C$_{6}$F$_{4}$I$_{2}$ (space group No. 14), at 0.5 GPa by HSE06+D3 -> lattice parameter a 7.981 Å, lattice parameter b 5.970 Å, lattice parameter c 9.058 Å, mass per unit volume 3.145 g cm⁻³, ⟨d$_{NN}$⟩ 1.465 Å, distance from carbon to the closest atom in its first coordination shell 1.336 Å [experimental value: C6F4I2 (P21/c): a = 6.219, b = 11.617, c = 5.788 Å (180 K, X-ray diffraction, on the paper's own axes)]